First-principles data

When Y₂AgZnAs₂O₂ in P4̄m2, #115 is calculated with DFT (r2SCAN), the V/N is 17.7 Å3/atom. When Cs₃La₂NpS₆ in C2/m, #12 is calculated with r2SCAN+rVV10, the V/N is 31.7 Å3/atom. When Sc₂HfCo₉ in R3̄m, #166 is calculated with DFT (r2SCAN), the V/N is 13.1 Å3/atom. When IrPd3B2 in C2/m is calculated with DFT (r2SCAN), the V/N is 12.7 Å3/atom. When AlCrSe₃ in Pnma, #62 is calculated with DFT (r2SCAN), the V/N is 23.9 Å3/atom. When Li₄MnHfO₆ in C2, #5 is calculated with r2SCAN+U, the V/N is 9.2 Å3/atom. We ran DFT (r2SCAN) on V₄W₂C₃As₃ in C2/c, #15 and found that its V/N is 12.3 Å3/atom. We ran DFT (r2SCAN) on TiVZn₄ in P4/mmm, #123 and found that its V/N is 14.2 Å3/atom. When Hf₂NbSn in P4/mmm, #123 is calculated with DFT (r2SCAN), the V/N is 20.4 Å3/atom. We ran DFT (r2SCAN) on Ta₂NbMo in P4/mmm, #123 and found that its V/N is 17.3 Å3/atom. When Lu₅Tc₂O₁₂ in C2/m, #12 is calculated with DFT (r2SCAN), the V/N is 12.4 Å3/atom. When Ti₃Zn₃N in Fd3̄m, #227 is calculated with DFT (r2SCAN), the V/N is 13.2 Å3/atom. In the lab, C5H5ClN2 (P21/c) shows a volume of 11.54 Å³/atom (298 K, diffraction). We ran r2SCAN+rVV10 on C₅H₅ClN₂ in P2₁/c, #14 and found that its V/N is 10.6 Å3/atom. Measurements on NH4ZrF5·H2O (P21/c) find a volume of 9.54 Å³/atom (diffraction). When NH₄ZrF₅·H₂O in P2₁/c, #14 is calculated with r2SCAN+rVV10, the V/N is 9.2 Å3/atom. We ran DFT (r2SCAN) on Sr₃O₂(SO₄) in Cmc2₁, #36 and found that its V/N is 17.0 Å3/atom. We ran DFT (r2SCAN) on ZnNbF₆ in C2/m, #12 and found that its V/N is 14.5 Å3/atom. When MgCuAgZn in F4̄3m, #216 is calculated with DFT (r2SCAN), the V/N is 15.1 Å3/atom. When TlPrMo₂O₈ in P4/nnc, #126 is calculated with DFT (r2SCAN), the V/N is 16.0 Å3/atom. When Cu3Mg(OH)6Cl2 (P-3m1) is measured, the volume is 10.88 Å³/atom (293 K, diffraction). We ran DFT (r2SCAN) on tondiite (Cu₃Mg(OH)₆Cl₂) and found that its V/N is 10.4 Å3/atom. We ran DFT (r2SCAN) on AgIn₂Ga₂ in P4/mbm, #127 and found that its V/N is 21.4 Å3/atom. In the lab, Sb2O5 (C2/c) shows a volume of 11.37 Å³/atom (diffraction). We ran DFT (r2SCAN) on Sb₂O₅ (diantimony pentoxide) in Cmmm, #65 and found that its V/N is 13.5 Å3/atom. When C14H14B2N2O12Pt (P-1) is measured, the volume is 10.03 Å³/atom (173 K, diffraction). We ran r2SCAN+rVV10 on C₁₄H₁₄B₂N₂O₁₂Pt in P1̄, #2 and found that its V/N is 9.4 Å3/atom. We ran DFT (r2SCAN) on Mg2RhPt in P4/mmm and found that its V/N is 15.0 Å3/atom. When SrMg₃Au in P2₁/m, #11 is calculated with DFT (r2SCAN), the V/N is 25.6 Å3/atom.